We ran r2SCAN+D3(BJ) on gittinsite (CaZrSi2O7) and found that its ΔH_f is -3.38 eV/atom.

When Nb2VMn3 (P4/mmm) is calculated with GGA-PBEsol, the K_0 is 245 GPa.

We ran TASK on CdPb2SeTe2 (I-4m2) (remark: doubtful) and found that its harmonic mean of the directional hole effective masses is 1.441 m_e.

We ran vdW-DF2 on Li3YAs2 (P-3m1) and found that its conduction-band effective mass is 0.36 m_e.

We ran GGA-PBEsol on CaZrSb (P4/nmm) (remark: doubtful) and found that its free-carrier plasma energy in the c direction is 0.740 eV and its ρ_0 × λ (∥ c) is 444.2 10⁻¹⁶ Ω m².

We ran HSE06 hybrid DFT on Sr4PBiO (I4mm) and found that its cell volume per atom is 29.3 Å³/atom.

We ran SevenNet-0 (machine-learned potential) on MgCu4P2 (P42/mnm) (-1.6% biaxial strain in the (001) plane) (remark: without LO-TO splitting) and found that its maximum zone-center phonon frequency (no LO-TO splitting) is 358 1/cm.

When BaZn2O3 (Immm) is calculated with r2SCAN+D3(BJ) (remark: doubtful: it includes the strain energy of another functional's geometry), the ΔH_f is -2.10 eV/atom.

We ran GGA-PBEsol on ordered Ga0.25Al0.75As0.5Sb0.5 (P-4m2) and found that its conduction-band effective mass is 0.08 m_e.

When ordered In0.8Ga0.2N (I-4) is calculated with PET-MAD-S 1.6 (machine-learned potential), the lowest zone-center optical phonon frequency (negative if imaginary) is 122.8 1/cm.

When CdAu2Sn (Pm) is calculated with SevenNet-l3i5 (machine-learned potential) (remark: doubtful: it relaxed to a cell whose proportions differ from the given one's by over 8%), the ΔH_f is -0.17 eV/atom.

When BeCd4S2Te3 (R3m) is calculated with LDA+U, the cell volume per atom is 26.8 Å³/atom.

We ran r2SCAN meta-GGA on In4Ga2N5As (P3m1) and found that its volumetric mass density is 6.504 g/cm^3, its mean nearest-neighbor separation is 2.122 Å, its unit-cell parameter a is 3.491 Å, its length of lattice vector c is 17.99 Å and its average of the 4 shortest interatomic distances from the N site is 2.124 Å.

We ran SG4 on NbPd (P4/mmm) and found that its electronic density of states near the Fermi level (within about 0.4 eV) is 0.745 states/eV per atom.

When Pd3Mg (R-3m) is calculated with r2SCAN meta-GGA, the electronic density of states near the Fermi level (within about 0.4 eV) is 0.779 states/eV per atom and the maximum phonon frequency at Γ (simulation cell) is 254.8 1/cm.

When Ba3CaFeRuO9 (P3m1) is calculated with GGA-PBEsol, the electronic density of states near the Fermi level (within about 0.4 eV) is 0.533 states/eV per atom and the spin polarization ratio near the Fermi energy is -5.18 %.

We ran DFT-LDA on ordered In0.6Al0.4P0.2As0.8 (R3m) and found that its calculated band gap E_g is 0.46 eV.

We ran r2SCAN meta-GGA on TiS (P63/mmc) (remark: doubtful: the average over energy may be far from the value at the Fermi level itself, and can even change the other way) and found that its electronic density of states near the Fermi level (within about 0.2 eV) is 0.618 states/eV per atom.

When Mo3Ag (Pm-3n) is calculated with GGA-PBEsol, the cell volume per atom is 15.5 Å³/atom.

We ran r2SCAN meta-GGA on ordered PbSnS1.5Se0.5 (R-3m) (-4.5% [0001] uniaxial strain) and found that its lowest zone-center optical phonon frequency (negative if imaginary) is -59.74 1/cm.

We ran GGA-PBEsol on ordered Fe2Ga2Si0.5Ge0.5 (C2/m) (remark: not the ground state) and found that its cell volume per atom is 13.4 Å³/atom.

When Mg2BiAsO6 (Cmcm) is calculated with r2SCAN meta-GGA, the cell volume per atom is 13.1 Å³/atom.

Measurements on HfO2 (P21/c) find a volume of 11.53 Å³/atom (diffraction). When HfO2 (P42/nmc) is calculated with r2SCAN meta-GGA, the cell volume per atom is 11.1 Å³/atom.

Experimentally, AgAlS2 (P3m1) at ambient pressure has a volume of 18.14 Å³/atom (diffraction). We ran r2SCAN meta-GGA on AgAlS2 (P-4m2) (at p = 0.5 GPa) and found that its cell volume per atom is 21.0 Å³/atom.

When TaCr2N (Cmmm) is calculated with r2SCAN meta-GGA (remark: without LO-TO splitting), the maximum zone-center phonon frequency (no LO-TO splitting) is 637 1/cm.

When Ag4Al (Immm) is calculated with r2SCAN meta-GGA, the ΔH_f is -0.02 eV/atom.

We ran MS0 on V2Cr3 (I4/mmm) (-1% biaxial strain in the (110) plane) and found that its electronic density of states near the Fermi level (within about 0.2 eV) is 0.650 states/eV per atom, its strain energy E_s is 2.577 meV per atom and its direction-averaged in-plane stress σ_ip (positive for tension) is -3.628 GPa.

When Ga6Sb3Se2S (C2/m) is calculated with HISS, the cell volume per atom is 21.3 Å³/atom.

When MnCo2In (Fm-3m) is calculated with GGA-PBEsol, the Debye characteristic temperature from elastic data is 392.9 K.

We ran PET-MAD-S 1.6 (machine-learned potential) on NbSi5C6 (P3m1) and found that its K_0 is 207 GPa.

When AgCuAl2S4 (I-4) is calculated with GGA-PBEsol, the ΔH_f is -0.80 eV/atom.

We ran MACE-MPA-0 (machine-learned potential) on La2BiSb2 (Immm) (remark: without LO-TO splitting) and found that its maximum zone-center phonon frequency (no LO-TO splitting) is 118 1/cm.